Zr8GeSi7 in P-1 by r2SCAN, quasi-harmonic to first order → r²SCAN orientation-averaged coefficient of linear thermal expansion at room temperature 7.6 ppm/K, mean linear CTE (300–1000 K, r2SCAN) 8.35 ppm/K, average Grüneisen parameter at room temperature (r2SCAN) 1.59, constant-volume thermal pressure coefficient at room temperature from the r2SCAN functional 3.29 MPa/K
Ni3RhZn4 in Pmmm, No. 47 by r2SCAN meta-GGA → mean atomic volume 12 Å³ per atom
thortveitite (scandium disilicate) in C2/m, No. 12, gap: HSE06, wavelength: 589, thickness: 500 by r2SCAN with independent particles and HSE06's gap, at 589 nm → real part of the refractive index at 589 nm (provided the direct gap exceeds the photon energy) 1.78, double refraction at 589 nm (if that is longer than the direct-gap wavelength) 0.062
magnetoplumbite-type barium hexagallate by r2SCAN+rVV10 → modulus of rigidity 92 GPa, E 239 GPa
Zn3Mo2O9 in P2_1/m, No. 11 by Boltzmann equation in the hybrid HSE06 → mode-averaged relative phonon linewidth ⟨Γ/ω⟩ (HSE06 + BTE, 300 K) 13.88 %
NbO(PO4) (niobium oxyphosphate) in P4/n, No. 85 by G0W0 with spin-orbit coupling → computed band gap Eg 5.7 eV
Bi24Nb2O41 in P222, No. 16 by DFT (PBEsol) → maximum longitudinal piezoelectric constant e33 0.36 C/m2, piezoelectric charge coefficient d33 along the direction of its maximum 8.2 pC/N, piezoelectric voltage coefficient g33 along the direction of its maximum 25.6 mV m/N, max. piezoelectric shear coefficient d_shear 28.2 pC/N, hydrostatic piezoelectric charge coefficient 0.0 pC/N, highest piezoelectric coupling k² for thickness-longitudinal vibration 0.5 %
Hf6CN5 in C2/m by r2SCAN meta-GGA → lowest principal resistivity ρ_min at room temperature (phonon scattering only) 14.79 μΩ·cm
Na2Ni3O5 in P-1, temperature: 300, mass of: Na, mass: 7.0 by Boltzmann equation in r2SCAN+U, with Na's mass set to 7 (remark: without scattering by spins) → κl,avg (300 K, BTE, r2SCAN+U, mass of one element modified) 9.64 W/m·K, lattice thermal conductivity along the most conductive direction at room temperature from the Boltzmann transport equation (r2SCAN+U, atomic mass of one element changed) 12.31 W/m·K, lattice thermal conductivity along the least conductive direction at room temperature (BTE, r2SCAN+U, atomic mass of one element modified) 7.15 W/m·K, max/min anisotropy of κ_lat at room temperature from the r2SCAN+U phonon BTE with mass substitution on one element 1.72, mean lattice thermal conductivity κl at room temperature with all elements monoisotopic and one assigned a different mass (Boltzmann transport, r2SCAN with a Hubbard U) 9.78 W/m·K, κ_lat(300 K) along the a axis from the BTE with r2SCAN+U force constants and mass substitution on one element 11.70 W/m·K
alpha-tantalum oxyphosphate by r2SCAN meta-GGA → formation energy from the elements -2.8 eV atom⁻¹
ZnTiF6 (zinc hexafluorotitanate) in R-3, No. 148, temperature: 300 by Boltzmann equation in PET-MAD, on a structure that the potential relaxed and DFT didn't → relative weight of the Wigner coherence term in κ_lat at room temperature (BTE with an ML interatomic potential) 14.86 %, fraction of the scattering of heat-carrying phonons arising from four-phonon (4ph) processes at room temperature in a Boltzmann transport calculation with a machine learning interatomic potential (MLIP) 19.3 %, phonon MFP at 50% of cumulative κL at room temperature from the Boltzmann transport equation with an MLIP 6.6 nm, lattice contribution to the a-axis thermal conductivity at room temperature (MLFF + BTE) 2.74 W/m·K, lattice thermal conductivity along the b axis at room temperature from the Boltzmann transport equation with a machine-learning potential 2.74 W/m·K, MLIP-based BTE lattice thermal conductivity along c at room temperature 3.59 W/m·K
Co2(CO3)(OH)2 in P2_1/c, No. 14 by r2SCAN+U → formation energy from the elements -1.4 eV atom⁻¹
Ca2P2Se6 in P2_1/c, No. 14 by r2SCAN+rVV10 → mean atomic volume 25 Å³ per atom [measured: volume 24.90 Å³/atom (diffraction)]
Zr4CN in I4_1md, No. 109 by r2SCAN meta-GGA → density 6.50 g/cm³, signed distance to the hull of all other phases (positive above) 33 meV atom⁻¹, cohesion energy 6.90 eV atom⁻¹, density of states at the Fermi level 0.62 per eV per atom
columbite-type nickel metavanadate(010) surface by r2SCAN+U → IP 8.0 eV
stannite CuZn2GaS4 by HSE06 hybrid DFT → min[E_CB2(k) − E_CB1(k)] for k near the CBM (HSE06, up to 5 eV) 0.91 eV
CaMgZnP2 in P3m1, No. 156, temperature: 300, mass of: Ca, mass: 24.3 by Boltzmann equation in PET-MAD, on a structure that the potential relaxed and DFT didn't, with Ca's mass set to 24.3 → coherence fraction κC/κL at room temperature (MLIP, BTE, one element's mass changed) 2.63 %, four-phonon scattering fraction for heat-carrying phonons at room temperature (BTE, MLIP, one element's mass changed) 5.7 %, Λ50 at room temperature (phonon BTE, MLIP, mass of one element changed) 26.4 nm, lattice thermal conductivity along the a axis at room temperature from the Boltzmann transport equation using a machine learning interatomic potential, with the mass of one element altered 5.27 W/m·K, κL along b at room temperature (BTE, MLIP, one element's mass modified) 5.27 W/m·K, κ_lat,c (300 K, BTE, ML potential, mass substitution on one element) 3.52 W/m·K
Ga4SnSb2Se(121) surface in I-4, No. 82 by r2SCAN meta-GGA → specific surface energy 0.6 J m-2
YGa2(11-22) surface in P6/mmm, No. 191 by r2SCAN meta-GGA → work function φ 4.0 eV
Ge2TeS2 in Cc, No. 9 by r2SCAN+rVV10 → modulus of rigidity 5 GPa, E 11 GPa
LaInO3 in P63cm by r2SCAN meta-GGA → density 6.39 g/cm³, signed distance to the hull of all other phases (positive above) 25 meV atom⁻¹, cohesion energy 5.74 eV atom⁻¹
beta-dicalcium silicate by Boltzmann equation in r2SCAN → fraction of the phonon thermal conductivity carried by interband tunneling at room temperature (r2SCAN BTE) 23.71 %, κph anisotropy ratio (max/min, 300 K, r2SCAN-BTE) 1.31, lattice contribution to the thermal conductivity along the least conducting axis at room temperature, calculated by solving the BTE with the r²SCAN functional 2.56 W/m·K, average frequency-normalised phonon linewidth at room temperature (Boltzmann transport, r2SCAN) 2.71 %, orientationally averaged κ_lat at room temperature from r2SCAN 2.87 W/m·K
Ag2SiS3 in P21/c by PBEsol, at 300 K with vibrations → PBEsol volume at room temperature including vibrational effects 20.89 Å³ per atom
CoPtSn4 in P4/mmm, No. 123 by r2SCAN meta-GGA → modulus of rigidity 39 GPa, E 105 GPa
YInS3 in P2_1/m, No. 11 by DD-r2SCANH with spin-orbit coupling → Eg^dir − Eg (DD-r2SCANH) 0.02 eV
Cd2Si2AsP3 in C2, No. 5 by r2SCAN meta-GGA → mean atomic volume 22 Å³ per atom
Nb3Cu in P4/nmm, No. 129 by r2SCAN meta-GGA → mean atomic volume 17 Å³ per atom
Ba2Bi3 in Immm by r2SCAN meta-GGA → modulus of rigidity 17 GPa, E 44 GPa
Cu7Al in Fm-3m by r2SCAN meta-GGA → phonon-limited resistivity at room temperature along the most conductive direction (r2SCAN, with any spin-orbit correction) 3.53 μΩ·cm
BaMnTeO6 in P312, No. 149, temperature: 300 by Boltzmann equation in PET-OMat, on a structure that the potential relaxed and DFT didn't → average phonon linewidth-to-frequency ratio at room temperature from the Boltzmann transport equation with a machine-learned interatomic potential 1.10 %, relative weight of the Wigner coherence term in κ_lat at room temperature (BTE with an ML interatomic potential) 3.00 %, fraction of the scattering of heat-carrying phonons arising from four-phonon (4ph) processes at room temperature in a Boltzmann transport calculation with a machine learning interatomic potential (MLIP) 6.2 %, phonon MFP at 50% of cumulative κL at room temperature from the Boltzmann transport equation with an MLIP 18.4 nm
YGeTe4 in Cmc21 by Meep, on r2SCAN+rVV10 → wire grid polarizer contrast ratio at 248 nm 32.4 dB, WGP transmittance at 248 nm 46 %
spinel cobalt manganite(001) surface by r2SCAN meta-GGA → specific surface energy 1.0 J m-2